SnZrTiS6, sheet | r²SCAN | electron affinity: 5.96 eV
VN [Fm-3m], at 10 GPa | GGA-PBEsol | computed band gap: 0.00 eV; vs experiment: VN (NaCl type, Fm-3m) at ambient pressure: band gap = 0 eV (a metal, no gap)
zinc monoxide [P4_2/mnm, No. 136] | HSE06@PBE | computed band gap: 2.47 eV; vs experiment: ZnO (P63mc): band gap = 3.4 eV (0 K)
MgCu2Se2 [P-4m2], +1% uniaxial strain along [100] | PET-MAD-S 1.6 (machine-learned potential) | volume: 19.6 Å³ per atom
hafnium germanate [Pmn2_1, No. 31], ε_biax = +1.6% in the (001) plane | GGA-PBEsol | lattice constant a: 3.895 Å | lattice constant b: 6.247 Å | lattice constant c: 8.797 Å | density: 4.889 g/cm³ | mean distance to the nearest neighbour: 1.832 Å | shortest distance from Hf to its first shell of neighbours: 1.922 Å
GeSi3 [P3m1], at 0.5 GPa | B3LYP | computed smallest direct gap: 2.005 eV
dimercury oxide [Pn-3m, No. 224] | AM05 (remark: doubtful) | density of states within about 0.2 eV of the Fermi level: 0.334 states/eV per atom
zinc-blende SiGe [F-43m] | GW (G0W0 from PBE) | computed band gap: 1.02 eV; vs experiment: Si0.5Ge0.5 (alloy, amorphous): optical gap = 1.45 eV (film, hydrogenated a-Si,Ge:H, about 50 at.% Ge, glow discharge, Tauc plot)
SrZrFe4 [F-43m] | GGA-PBE | largest spin moment on one atom: 2.325 μB
gallium monophosphide, uniaxial strain ε = +2% along [110] | PBE+D3 (remark: without LO-TO splitting) | highest zone-center phonon: 350 cm⁻¹; vs experiment: unstrained GaP (zinc blende, F-43m): highest zone-centre phonon = 367.3 cm⁻¹ (300 K, Raman scattering)
Ca2Cu6P5 [I4/mmm, No. 139], ε_biax = +1% in the (001) plane | PET-OMat-S (machine-learned potential) | volume: 15.4 Å³ per atom
HgZnTe2 [P6_3mc, No. 186] | MACE-MPA-0 (machine-learned potential) | volume: 33.3 Å³ per atom
Sc3InN4 [C2/m, No. 12], biaxially strained by -1.5% in the (001) plane, cell otherwise fixed | GGA-PBE (remark: doubtful) | energy relative to the unstrained cell: 8.337 meV/atom
SrRuO3 [C2/m], +1% biaxial strain in the (100) plane | MACE-MPA-0 (machine-learned potential) | energy relative to the unstrained cell: 0.512 meV/atom | mean in-plane stress, positive in tension: 0.625 GPa
iron(II) sulphate [Pnma, No. 62] | GGA-PBEsol | lattice constant a: 8.683 Å | lattice constant b: 6.681 Å | lattice constant c: 4.807 Å | density: 3.618 g/cm³ | mean distance to the nearest neighbour: 1.568 Å | shortest distance from S to its first shell of neighbours: 1.474 Å; vs experiment: a = 8.704, b = 6.801, c = 4.787 Å (293 K, diffraction, on the paper's own axes); FeSO4 (orthorhombic): density = 3.65 g/cm³ (298 K)
In2GaAlO6 [R3, No. 146], ε_biax = +2% in the (0001) plane | RPBE | hole mass (harmonic mean over directions): 2.696 m_e | energy relative to the unstrained cell: 9.622 meV/atom | mean in-plane stress, positive in tension: 6.777 GPa